According to PET-OMat-S+D3(BJ) (machine-learned potential), Al4TeSe2S [P3m1] has a Hill shear modulus of 17.77 GPa, a Hill-averaged Young's modulus of 44.32 GPa, a single-crystal elastic constant C11 of 87.77 GPa, a single-crystal elastic constant C12 of 20.91 GPa, a single-crystal elastic constant C13 of 10.36 GPa and a single-crystal elastic constant C33 of 34.34 GPa.

At the MACE-MPA-0 (machine-learned potential) level, MgCdZnO3 [P3m1] (remark: without LO-TO splitting) shows a highest-frequency Γ mode without LO–TO splitting of 517 cm-1.

According to mBJ, tetragonal NaLi₄F₅ [I4/mmm, no. 139] (+2.25% shear, axes [001] and [100]) has an average electron effective mass of 0.83 m₀.

At the DFT (PBEsol) level, tetragonal RuHfSr₂O₆ [P4/mmm, no. 123] (remark: not the ground state) shows a calculated density of 7.107 g cm⁻³, an avg. NN distance rNN of 2.148 Å, a unit-cell edge length a of 4.005 Å, a c of 8.023 Å and an avg. NN distance at the Ru site (6 neighbors) of 1.990 Å.

Experimentally, ZrO2 (phase not stated) has a density of 5.73 g/cm³ (free from Hf). According to DFT (PBE), anatase-type zirconium oxide has a unit-cell edge length a of 4.032 Å, a c of 10.77 Å, a calculated density of 4.674 g cm⁻³ and an avg. NN distance rNN of 2.084 Å.

According to DFT (PBEsol), tetragonal Al₃Ag [P4/mmm, no. 123] has a volume of 16 A^3/atom.

At the DFT (PBE) level, monoclinic TiHfSi₂O₈ [Pm, no. 6] (-3% (001) biaxial strain) shows a d_max from Ti to its first coordination shell of 2.041 Å and an out-of-plane strain ε⊥ for the (001) orientation of 3.008 %.

At the SevenNet-0 (machine-learned potential) level, trigonal Al₂InScO₆ [P-3m1, no. 164] (under uniaxial strain of +1% in the [11-20] direction) shows a volume of 11 A^3/atom.

According to SCAN, orthorhombic NiCoPAs [Pmm2, no. 25] (external pressure of 4 GPa) has a density of states N(E) averaged over approximately EF ± 0.2 eV of 0.548 states/eV per atom.

At the MS2 level, monoclinic AlIn₂Sc₂N₅ [Cm, no. 8] (remark: doubtful: it includes the strain energy of another functional's geometry) shows an E_f of -0.9 eV atom⁻¹.

At the DFT (PBE) level, orthorhombic Ti₇ZrSi₈ [Pmmm, no. 47] shows a density of states N(E) averaged over approximately EF ± 0.4 eV of 0.565 states/eV per atom.

Experimentally, SnO2 (P42/mnm) at ambient pressure has a band gap of 3.5 eV (approximate). According to DFT (PBE), trigonal stannic oxide [P3₂21, no. 154] (external pressure of 16 GPa) (remark: doubtful: the gap is so narrow that the bands may be crossed or inverted) has a calculated minimum vertical band gap of 0.113 eV.

According to rev-vdW-DF2, monoclinic Ge₄STe₃ [Pm, no. 6] (under uniaxial strain of -1% in the [001] direction) has a calculated minimum vertical band gap of 0.362 eV.

According to DFT (PBE), InGa2Al2Sb5 [R3m] (-1% biaxial strain in the (0001) plane) has a volume of 31 A^3/atom.

At the PBE+D3(BJ) level, VSn4S9Se [P3m1] shows a density of states N(E) averaged over approximately EF ± 0.4 eV of 0.188 states/eV per atom, a spin polarisation in the vicinity of the Fermi level of 77.16 % and a highest spin moment of any atom of 1.230 μB.

According to WC, tetragonal Ni₆CoPt [P4/mmm, no. 123] has a calculated energy band gap of 0.0 eV.

According to r²SCAN+rVV10, trigonal divanadium nitride [P-3m1, no. 164] has a calculated energy band gap of 0.0 eV.

At the DFT (PBEsol) level, Na3LiS4 [P3m1] (-1% biaxial strain in the (0001) plane) shows a volume of 20 A^3/atom.

At the SCAN level, trigonal CuPtCo [P3m1, no. 156] shows a total magnetic moment per atom of 0.7 Bohr magnetons per atom.

According to DFT (PBE), tetragonal Bi₈Ni₃Dy₄ [P-4m2, no. 115] has an E_f of -0.5 eV atom⁻¹.

Measurements on unstrained MnAl2O4 (spinel, Fd-3m) find an ordered moment of 3.7 μB (for Mn, neutron diffraction). At the optB86b-vdW+U level, cubic manganese aluminum oxide [Fd-3m, no. 227] (using the MnV₂O₄ cell parameters) shows a highest spin moment of any atom of 4.590 μB.

According to DFT (PBEsol), cubic GaSrLi₃Te₄ [P-43m, no. 215] has a volume of 31 A^3/atom.

According to PET-MAD-S 1.6 (machine-learned potential), trigonal Sn₂InAu [P-3m1, no. 164] has a bulk modulus of 45 GPa.

At the DFT (PBEsol) level, tetragonal SnTiCa₂O₆ [P4/mmm, no. 123] (remark: doubtful: it includes the strain energy of another functional's geometry) shows an E_f of -2.7 eV atom⁻¹.

According to WC, orthorhombic palladium monosilicide [Pmmn, no. 59] (external pressure of 1.5 GPa) (remark: doubtful: it includes the strain energy of another functional's geometry) has an enthalpy relative to the Pnma phase of 35.11 meV per atom.

According to DFT (PBEsol), berlinite (aluminum orthophosphate) (external pressure of 10 GPa) has an average electron effective mass of 0.46 m₀.

According to SevenNet-l3i5 (machine-learned potential), cubic ZnInAs [F-43m, no. 216] has a wavenumber of the lowest-lying optical phonon at the Brillouin zone centre (negative if imaginary) of 47.31 cm-1.

Experiment gives SrSi2 (P4132) a volume of 23.04 Å³/atom (diffraction). According to revTPSS, SrSi2 [P4132] has a volume of 23 A^3/atom.

According to DFT (PBE), Cs2SrPbCl6 [P4/mmm] has an E_f of -1.9 eV atom⁻¹.

According to DFT (PBE), cubic germanium oxide [Pa-3, no. 205] has a total energy with respect to the rutile-type structure of 220.7 meV per atom.

At the DFT (PBEsol) level, Sn4C3Ge [P3m1] (-0.75% biaxial strain in the (11-20) plane) shows an out-of-plane strain ε⊥ for the (11-20) orientation of 0.848 %.

At the SCAN level, rhombohedral SnTiBiNaO₆ [R3, no. 146] (-3% [11-20] uniaxial strain, lateral dimensions fixed) shows an average electron effective mass of 0.70 m₀.